Calculated properties

rhombohedral VSn₂MgO₆ in #148 was studied in r²SCAN+U, where its maximum on-site magnetic moment equals 1.55 Bohr magnetons, its volume magnetization μ0M equals 0.00 T and its energetic preference for ferromagnetism over the lowest-lying alternative ordering equals -2 meV per magnetic atom.

Within r²SCAN+rVV10, triclinic SnPd₃O₅ in #1 is found to have a total magnetic moment per atom of 0.00 Bohr magnetons per atom.

Within r2SCAN, orthorhombic Sn₃Ta₂Hf in #69 is found to have a formation energy per atom of -0.18 eV atom⁻¹.

Within the RPA on the volume (on PBEsol's orbitals), Na3VO4·3H2O in R3 is found to have an equilibrium volume V0 within the random phase approximation (RPA) of 9.47 Å3/atom.

Within r2SCAN, cubic BeFe₂W in #225 is found to have a modulus of rigidity (G) of 101 GPa and a Young modulus of 250 GPa.

cubic Cu₆GeWS₈ in #216 was studied in r2SCAN (remark: the crystal is unstable), where its exothermicity of the O₂ uptake reaction equals 4.65 eV per molecule.

monoclinic IrCr₂Se₅ in #11 was studied in r²SCAN+rVV10, where its total magnetic moment per atom equals 0.00 Bohr magnetons per atom.

Within r2SCAN, trigonal CuPdC in #156 is found to have a formation energy per atom of 0.79 eV atom⁻¹.

Within r2SCAN, monoclinic V₂Ba₃O₇ in #11 is found to have a formation energy per atom of -2.96 eV atom⁻¹.

Within r2SCAN, orthorhombic Mn₂MoC₂ in #63 is found to have a total magnetic moment per atom of 0.00 Bohr magnetons per atom.

cubic AlN in #223 was studied in r2SCAN, where its incompressibility equals 170 GPa. Measurements on AlN (P63mc) find a bulk modulus of 211 GPa.

AlF3 in R3m was studied in r2SCAN, where its total magnetic moment per atom equals 0.00 Bohr magnetons per atom.

cubic CrCo₂Si in #225 (double counting: fixed, bands: pbesol, kelvin: 600) was studied in PBEsol+DMFT at 600 K with a fixed double counting, paramagnetic, where its DMFT spectral gap in the paramagnetic state equals 0.0 eV, its long-lived local magnetic moment (DMFT) equals 2.69 Bohr magnetons and its instantaneous local moment from dynamical mean-field theory equals 3.11 Bohr magnetons.

Within r2SCAN, tetragonal Fe₂BaP₄ in #139 is found to have a modulus of rigidity (G) of 64 GPa and a Young modulus of 143 GPa.

LiBe2AlO4 in P3m1 was studied in r2SCAN, where its crystal density equals 3.24 g/cm3, its ΔE vs. competing phases equals 26 meV/atom and its cohesion energy equals 5.96 eV atom⁻¹.

trigonal Cu₃Sb₂ in #143 was studied in r²SCAN+rVV10, where its total magnetic moment per atom equals 0.00 Bohr magnetons per atom.

tetragonal CoGd in #141 was studied in r2SCAN, where its spin polarisation of the current along its most favourable direction equals 9 %, its maximum altermagnetic splitting ΔE_max equals 1.38 eV, its avg. altermagnetic splitting ΔE_avg equals 0.293 eV and its E(lowest non-altermagnetic order) − E(lowest altermagnetic order) equals 4.9 meV per magnetic atom.

alpha-Ge₃N₄ was studied in HSE06, where its calculated lowest direct bandgap equals 3.85 eV and its calculated energy gap including spin-orbit interaction equals 3.80 eV.

cubic Ti₂CuTe₄ in #227 was studied in r2SCAN, where its total magnetic moment per atom equals 0.15 Bohr magnetons per atom.

LaIn3O6 in Ia-3 was studied in r2SCAN, where its total magnetic moment per atom equals 0.00 Bohr magnetons per atom.

Within PBEsol, hexagonal PtTa₄C₃ in #194 is found to have a cell volume per atom of 12.5 Å3/atom.

Within r2SCAN, tetragonal GaIr₅Sc₂B₂ in #127 is found to have a calculated band gap Eg of 0.00 eV.

Within r²SCAN+rVV10, orthorhombic AuTh₅SiAs₃ (105) in #44 is found to have a surface formation energy of 1.10 J/m2.

orthorhombic In₂Cu₂O₅ in #33 was studied in r²SCAN+U, where its maximum on-site magnetic moment equals 0.67 Bohr magnetons, its volume magnetization μ0M equals 0.00 T and its energetic preference for ferromagnetism over the lowest-lying alternative ordering equals -1 meV per magnetic atom.